Computed values

| formula | symmetry | system | expt. | method | remark | electron affinity [eV] |
|---|---|---|---|---|---|---|
| Janus PtSSe | - | isolated sheet, 3 layers | - | DFT (LDA) | doubtful | 5.79 |
| ordered Zr$_{0.5}$Ti$_{0.5}$O$_2$ | P2/c | (001) surface plane, 7.6 Å film | - | DFT-PBEsol | - | 3.74 |
| In2GaAs3 | P3m1 | (11-20) surface, 6.3 Å film | - | optB88-vdW | - | 4.61 |
| sodium thioarsenate | P$\bar{4}$2$_1$c | (001) surface plane, 14.4 Å film | - | DFT-PBE | - | 4.22 |
| GaAl3O6 | R-3 | (11-20) surface, 7.3 Å film | - | PBE0@PBE | - | 3.44 |
| CdCs$_4$AsP | R3m | (11$\bar{2}$0) surface plane, 6.2 Å film | - | DFT-r2SCAN | - | 0.94 |
| alpha-quartz silica | P3$_2$21 | (0001) surface plane, 9.1 Å film | SiO2 (amorphous): electron affinity 0.9 eV (298 K) | PW91 | - | 4.64 |
| InScYN$_3$ | I4mm | (110) surface plane, 9.5 Å film | - | DFT-PBE | - | 2.94 |
| HgCdSTe | P3m1 | (11$\bar{2}$0) surface plane, 4.3 Å film | - | DFT-PBE | - | 3.49 |
| WS2 | P63/mmc | sheet, 2 layers | WS2 (R3m): electron affinity 3.62 eV (film, 1 layer, inverse photoemission with UPS) | DFT-r2SCAN | - | 3.96 |
| Al$_2$InBP$_4$ | P3m1 | (11$\bar{2}$0) surface plane, 3.8 Å film | - | DFT (LDA) | - | 4.08 |
| ordered In$_{0.5}$Al$_{0.5}$N | R3m | (11$\bar{2}$0) surface plane, 8.3 Å film | - | DFT-r2SCAN | - | 4.11 |
| zinc-blende gallium phosphide | F$\bar{4}$3m | (110) surface plane, 11.7 Å film | electron affinity 3.74 eV ((110) face, photoemission ionisation energy less the band gap) | DFT-HSE06 | - | 3.89 |
| Al$_3$P$_2$As | P3m1 | (11$\bar{2}$0) surface plane, 5.9 Å film | - | DFT-PBE | - | 5.14 |
| CdSnP2 | P3m1 | (11-20) surface, 4.1 Å film | CdSnP2 (chalcopyrite, I-42d): electron affinity 4.41 eV | WC | - | 3.99 |
| HgCd$_5$Se$_3$Te$_3$ | Cm | (010) surface plane, 13.4 Å film | - | DFT-r2SCAN | - | 4.33 |
| CdPbSeTe | R3m | (11$\bar{2}$0) surface plane, 8.5 Å film | - | LAK | - | 3.56 |
| 4H-SnS2 | P63mc | sheet, 2 layers | SnS2 (P-3m1): electron affinity 4.16 eV (single crystal, 300 K, slight surface contamination, possible band bending, XPS and IPES) | PBEsol+D3(BJ) | - | 5.40 |
| SnGeTeSe | - | sheet | - | DFT-PBE | doubtful | 3.66 |
| ordered Cd$_{0.5}$Zn$_{0.5}$Se | P3m1 | (11$\bar{2}$0) surface plane, 8.3 Å film | - | DFT-PBEsol | - | 4.07 |
| 2H-ScCuO2 | P63/mmc | (11-20) surface, 4.8 Å film | - | HSEsol | - | 1.59 |
| zinc-blende gallium nitride | - | (110) surface plane, 9.6 Å film | GaN (P63mc): electron affinity 4.11 eV | PBEsol+D3(BJ) | - | 4.38 |
| YNbN2S | P-6m2 | (11-20) surface, 7.3 Å film | - | revPBE | - | 4.60 |
| Hg2ZnTe3 | Imm2 | (100) surface, 9.1 Å film | - | DFT-PBE | - | 4.23 |
| InGaSe2 | R3m | sheet, 1 layer | - | PBE+D3(BJ) | doubtful | 4.24 |
| A-type yttrium oxide | P$\bar{3}$m1 | (0001) surface plane, 17.7 Å film | Y2O3 (Ia-3): electron affinity 1.84 eV | HSE06@PBE | - | 1.75 |
| BAs | - | Ge substituting for B in a sheet, 1 in 16 | - | HSEsol | doubtful: the step to a band edge, which was taken from another method's bands, may not hold here | 4.84 |
| B1 magnesium oxide | - | (110) surface plane, 22.5 Å film | MgO (Fm-3m): electron affinity 0.85 eV | DFT-PBE | - | 2.52 |
| w-boron nitride | - | (11$\bar{2}$0) surface plane, 7.7 Å film | BN (cubic, F-43m): electron affinity -0.3 eV | DFT (LDA) | - | 3.10 |
| BeLiBO$_3$ | P$\bar{1}$ | (010) surface plane, 11.9 Å film | - | LAK | - | 1.25 |
| LaSO | Cmce | (110) surface, 5.4 Å film | - | DFT-r2SCAN | - | 1.69 |
| Ge$_2$Sb$_4$Se$_3$Te$_5$ | - | point defect V$_{Te}$ (q = 0) (site 1 of 5) in a sheet, 28-atom cell | - | DFT-PBEsol | doubtful | 5.25 |